First-principles data

With DFT (LDA), we obtain for Se<sub>i</sub>[0] in Ca<sub>8</sub>N<sub>4</sub>Se [I-4m2, tetragonal] (26-atom cell) a calculated widest gap near the Fermi level of 0.210 eV and a calculated gap between filled and empty levels of 0.000 eV.

With DFT-HSE06, we obtain for Hf<sub>Zn</sub> in zinc-blende ZnTe (12.5% Hf) (remark: doubtful: the moment doesn't fit the electron count, so bands are partly filled on this k-mesh) a calculated widest gap near the Fermi level of 1.366 eV, a calculated gap between filled and empty levels of 0.000 eV, a net spin moment of the cell of 1.748 μB and a largest spin moment on one atom of 0.952 μB. In experiments on undoped ZnTe (F-43m), the band gap is 2.26 eV.